trigonal Al4N3P (space group P3m1, No. 156)
functional: HSEsol
remark: without LO-TO splitting
highest-frequency Γ mode without LO–TO splitting: 799 cm^-1

tetragonal MgTaRh2 (space group I4/mmm, No. 139)
functional: HISS
D(E) averaged from about 0.2 eV below to about 0.2 eV above E_F: 0.234 states/eV per atom
⟨v_F⟩: 7.729 10⁵ m/s

rhombohedral Hg2Zn2SSe3 (space group R3m, No. 160)
functional: r²SCAN
a-axis lattice constant: 4.111 Å
lattice parameter c: 41.19 Å
density: 6.618 g/cm³
⟨d_NN⟩: 2.500 Å

MoRu2Ni2 (space group I4mm)
functional: GGA-PBEsol
remark: without LO-TO splitting
highest-frequency Γ mode without LO–TO splitting: 254 cm^-1

B2 TiCo (space group Pm-3m)
functional: PET-OMat-S (machine-learned potential)
remark: without LO-TO splitting
highest-frequency Γ mode without LO–TO splitting: 218 cm^-1

rock-salt TaC (space group Fm-3m), +1.6% biaxial strain in the (110) plane
functional: GGA-PBEsol
D(E) averaged from about 0.2 eV below to about 0.2 eV above E_F: 0.318 states/eV per atom
⟨v_F⟩: 9.350 10⁵ m/s
directionally averaged bare plasma frequency: 8.156 eV
bulk resistivity × MFP, directional mean: 7.076 10⁻¹⁶ Ω m²
direction-averaged in-plane stress σ_ip (positive for tension): 10.37 GPa
lab value: unstrained TaC (Fm-3m): plasma energy 7.9 eV (fit to optical phase data)

orthorhombic Sc2HfO2 (space group Immm, No. 71)
functional: r²SCAN
E_f: -2.33 eV per atom

trigonal Mg3HgS2Te2 (space group P3m1, No. 156)
functional: optB88-vdW
harmonic mean of the directional hole effective masses: 0.231 m_0

hexagonal CaAuAs (space group P-6m2, No. 187), +4.5% uniaxial deformation along [1-100]
functional: GW (G0W0 from PBE)
D(E) averaged from about 0.2 eV below to about 0.2 eV above E_F: 0.213 states/eV per atom
⟨v_F⟩: 5.329 10⁵ m/s

rhombohedral BaMg2As2O8 (space group R-3, No. 148)
functional: evGW@r2SCAN
computed direct band gap: 7.591 eV

tetragonal CaAg3Ga (space group I4mm, No. 107), same cell size and shape as SrAg3Ga
functional: r²SCAN
D(E) averaged from about 0.2 eV below to about 0.2 eV above E_F: 0.421 states/eV per atom
directionally averaged bare plasma frequency: 5.020 eV
ħω_p,ab: 5.473 eV
ħω_p,c: 3.961 eV
bulk resistivity × MFP, directional mean: 15.43 10⁻¹⁶ Ω m²
resistivity–mean free path product in the basal plane: 12.94 10⁻¹⁶ Ω m²

Cd4MgSe2Te3 (space group R3m)
functional: r²SCAN
density: 5.226 g/cm³
⟨d_NN⟩: 2.706 Å
a-axis lattice constant: 4.505 Å
lattice parameter c: 55.03 Å
mean bond length between the Mg site and its 4 nearest neighbours: 2.723 Å

LaRh2AsP (space group I4mm)
functional: r²SCAN
mean atomic volume: 18.4 A^3/atom

monoclinic Ag2PtCuAl2 (space group C2, No. 5)
functional: HSE
computed bandgap: 0.00 eV

beta1-Cu3Al, +1.5% uniaxial deformation along [111]
functional: r²SCAN
remark: without LO-TO splitting
highest-frequency Γ mode without LO–TO splitting: 302 cm^-1

hexagonal PdSn (space group P63/mmc, No. 194)
functional: HSE
E_f: -0.63 eV per atom

orthorhombic GaAl2B2P5 (space group Imm2, No. 44), same cell size and shape as GaAl2B2As5
functional: HSE
computed bandgap: 1.50 eV

orthorhombic Hf2CoN (space group Cmcm, No. 63), -2.4% uniaxial deformation along [010]
functional: PET-MAD-S 1.6 (machine-learned potential)
mean atomic volume: 13.6 A^3/atom

tetragonal TiNbWAl (space group P4mm, No. 99), under 2.5 GPa pressure
functional: PET-MAD-S 1.6 (machine-learned potential)
mean atomic volume: 16.2 A^3/atom

rhombohedral nickel carbodiimide (NiCN2) (space group R-3m, No. 166), biaxially strained by -4.5% in the (0001) plane
functional: HSE
computed bandgap: 2.86 eV

hexagonal sodium phosphide
functional: GGA-PBEsol
remark: without LO-TO splitting
highest-frequency Γ mode without LO–TO splitting: 235 cm^-1

trigonal NbTi2RuN4 (space group P3m1, No. 156)
functional: HSE
computed bandgap: 0.00 eV

tetragonal Sn5SSe3Te (space group I4mm, No. 107), same cell size and shape as Pb5SSe3Te
functional: GGA-PBEsol
remark: doubtful: the gap is so narrow that the bands may be crossed or inverted
computed bandgap: 0.10 eV

rhombohedral potassium hydrogen difluoride (KHF2) (space group R-3m, No. 166)
functional: vdW-DF
E_f: -2.45 eV per atom
lab value: KHF2 (I4/mcm): formation enthalpy -927.7 kJ/mol (298.15 K)